| compound | symmetry | method | result | expt. |
|---|---|---|---|---|
| Ag5PS4Cl2 | Amm2 | DFT-r2SCAN | volume 21.6 Å³ per atom | volume = 21.53 Å³/atom (diffraction) |
| K2HgSnTe4 | I-42m | DFT-HSE06 | net magnetization 0.00 μ_B/atom | - |